Formula	Symmetry	Case	Functional	Remark	Result	experiment
Br$_5$IMgTh	#8	-	rVV10	-	bulk modulus K 13 GPa	-
SiC	Pnnm	at 6 GPa	PBEsol	-	atomic volume 10.5 Å³/atom	SiC (R3m) at ambient pressure: volume 10.33 Å³/atom (diffraction)
lead tin zinc sulfide PbSn$_2$ZnS$_4$	#8	(100) biaxial strain, ε$_∥$ = +3%, ε$_⊥$ = 0	PBEsol	-	lowest zone-centre optic mode frequency (negative when imaginary) 42.80 cm⁻¹	-
lithium magnesium arsenide LiMgAs	#216	-	PBE0@PBE	-	calculated direct band gap 3.132 eV	-
barium strontium copper arsenide BaSrCuAs$_2$	#36	+1.5% shear deformation between [001] and [010]	r²SCAN	doubtful: it relaxed to a cell whose proportions differ from the given one's by over 8%	lowest zone-centre optic mode frequency (negative when imaginary) 43.12 cm⁻¹	-
palladium nickel germanide PdNi$_2$Ge$_4$	#166	(0001) biaxial strain, ε$_∥$ = +4.5%, ε$_⊥$ = 0	r²SCAN	-	average nearest-neighbour interatomic distance 2.504 Å; shortest Ge–neighbor distance in the first coordination shell 2.446 Å; maximum first-shell Ge–neighbour separation r$_{max}$ 3.049 Å	-
As$_3$B$_3$InSb	#6	-	PBEsol	-	atomic volume 17.7 Å³/atom	-
C$_4$HfSi$_2$Ti	#156	-	PBEsol	doubtful	static relative permittivity 18.4	-
NbNi$_2$ intermetallic	#63	+1.6% (001) biaxial strain	r²SCAN	-	atomic volume 13.2 Å³/atom	-
lithium silver gallium sulfide LiAgGa$_2$S$_4$	#121	-	PBEsol	-	bulk modulus K 59 GPa	-
MgZn3O4	R-3m	at 8 GPa	PET-OMat-S (machine-learned potential)	-	atomic volume 9.6 Å³/atom	-
Al$_5$N$_2$P$_3$	#160	-	evGW@r2SCAN	-	calculated direct band gap 1.174 eV	-